First-principles data

orthorhombic AlMn$_2$O$_4$ (Imma), ε$_{biax}$ = +1% in the (001) plane by DFT (PBE) (remark: doubtful) -> density of states within about 0.4 eV of the Fermi energy 0.344 states/eV per atom
trigonal ordered W$_{0.375}$Mo$_{0.625}$N (P3m1), external pressure of 4 GPa by DFT (r2SCAN) -> density of states within about 0.4 eV of the Fermi energy 0.346 states/eV per atom
tetragonal Ir$_5$Sn$_7$ (I4mm) by vdW-DF (remark: doubtful) -> density of states within about 0.4 eV of the Fermi energy 0.411 states/eV per atom
hexagonal MoN$_6$Nb$_5$ (P$\bar{6}$m2), ε$_{biax}$ = -1% in the (0001) plane by DFT-LDA -> density of states within about 0.4 eV of the Fermi energy 0.276 states/eV per atom, E$_{strain}$ 5.149 meV per atom, average in-plane stress (σ$_{xx}$ + σ$_{yy}$)/2 (tensile > 0) -7.931 GPa
tetragonal Nb$_2$O$_9$Pb$_3$Zr (P4/mmm), ε$_{biax}$ = +2% in the (001) plane by DFT (r2SCAN) -> density of states within about 0.4 eV of the Fermi energy 0.308 states/eV per atom, average in-plane stress (σ$_{xx}$ + σ$_{yy}$)/2 (tensile > 0) 6.824 GPa
trigonal C$_3$Nb$_2$Ta (P3m1), with the lattice vectors of TaNb$_2$N$_3$ by DFT (PBE) (remark: doubtful: the average over energy may be far from the value at the Fermi level itself, and can even change the other way) -> density of states within about 0.4 eV of the Fermi energy 0.620 states/eV per atom
orthorhombic CN$_2$NbTaV (Amm2), ε$_{biax}$ = +3% in the (010) plane by DFT-LDA -> density of states within about 0.4 eV of the Fermi energy 0.307 states/eV per atom
NbWCN (Fdd2) by DFT (PBE) -> density of states within about 0.4 eV of the Fermi energy 0.133 states/eV per atom
Fe3CoNi2 (C2/m), +3% biaxial strain in the (001) plane by DFT (PBE) -> density of states within about 0.4 eV of the Fermi energy 0.965 states/eV per atom, degree of spin polarisation around E$_F$ -47.03 %, highest spin moment of any atom 2.685 μB, E$_{strain}$ 12.73 meV per atom, average in-plane stress (σ$_{xx}$ + σ$_{yy}$)/2 (tensile > 0) 5.323 GPa
VReS₂Te₂ (No. 6), on the lattice of MoReS2Te2 by DFT (PBE) -> density of states within about 0.4 eV of the Fermi energy 0.555 states/eV per atom
monoclinic CGeSi$_2$ (Pm), under biaxial strain of -2.25% in the (001) plane, other dimensions fixed by DFT (PBEsol) -> density of states within about 0.4 eV of the Fermi energy 0.143 states/eV per atom, average in-plane stress (σ$_{xx}$ + σ$_{yy}$)/2 (tensile > 0) -7.534 GPa
cubic Fe$_2$GeO$_4$ (Fd$\bar{3}$m), ε$_{biax}$ = -1.2% in the (110) plane by DFT (PBEsol) -> density of states within about 0.4 eV of the Fermi energy 0.451 states/eV per atom, degree of spin polarisation around E$_F$ -98.87 %, highest spin moment of any atom 3.571 μB, E$_{strain}$ 2.237 meV per atom, average in-plane stress (σ$_{xx}$ + σ$_{yy}$)/2 (tensile > 0) -2.778 GPa [experiment: Fe2GeO4 (Fd-3m): ordered moment 4.05 μB (for Fe, the largest amplitude of a modulated moment, at 1.8 K, by neutron diffraction, on a powder)]